Compound; Symmetry; System; Method; Remark; Result; measured
δ-TiN; -; -; PBE; -; density of states within about 0.4 eV of the Fermi level 0.433 states/eV per atom; -
MoTiGe2Si2; C2, monoclinic; (100) surface plane, 6.3 Å film; vdW-DF-cx; -; density of states within about 0.2 eV of the Fermi level 0.683 states/eV per atom; -
full-Heusler Fe2MnSi; -; (110) surface plane, 5.8 Å film; LDA; -; work function 5.1 eV; -
BaTe2S; P-421m, tetragonal; -; PBE; doubtful: the cell and its end members may not have kept one structure; energy of mixing from BaTe3 and BaS3 in the P-421m structure 136.0 meV/atom; -
Y2Te2S; -; S_{Te}[0] center in a sheet, 35-atom cell; LDA; -; "computed widest gap near the Fermi level 0.745 eV; computed gap between filled and empty levels 0.745 eV"; -
zinc-blende AlAs; F-43m, cubic; -; PBEsol; -; volume 23 Å³ per atom; volume 22.67 Å³/atom (diffraction)
rock-salt AgCl; Fm-3m; (001) surface, 8.4 Å film; PBEsol; -; ionization energy 5.4 eV; AgCl (Fm-3m): ionisation energy 6 eV (photoemission threshold)
ordered Hf0.5Ti0.5O2; I-4m2, tetragonal; -; PBE; -; volume 13 Å³ per atom; -
V3B4; Immm, orthorhombic; (100) surface plane, 4.4 Å film; r2SCAN; -; density of states within about 0.2 eV of the Fermi level 0.515 states/eV per atom; -
NiFeB; Ima2, orthorhombic; (010) surface plane, 7.5 Å film; r2SCAN; -; work function 3.8 eV; -
ordered In0.5Ga0.5Te; P63mc, hexagonal; -; PET-OMat-S+D3(BJ) (machine-learned potential); -; volume 33 Å³ per atom; -
CaFCl; P63/mmc, hexagonal; -; PBE; -; volume 19 Å³ per atom; CaFCl (P4/nmm): volume 17.23 Å³/atom (diffraction)
TiMo5; P2/m; -; EAM (force field); -; volume 16 Å³ per atom; -
CrSi; P213; (001) surface, 9.1 Å film; PBEsol; doubtful; computed band gap 0.0 eV; bulk CrSi (P213): band gap 0 eV (metallic, no gap)
ε-Ti2N; P42/mnm, tetragonal; V_{N}[0] center, 24-atom cell, Ti-rich; r2SCAN; -; formation energy 0.2 eV; -
GeBi2Te4; -; V_{Bi}[0] center (site 2 of 2) in a sheet, under +1% of biaxial strain in its plane, 28-atom cell; PBE; doubtful: the moment doesn't fit the electron count, so bands are partly filled on this k-mesh; "net spin moment of the cell 0.785 μB; largest spin moment on one atom 0.142 μB"; -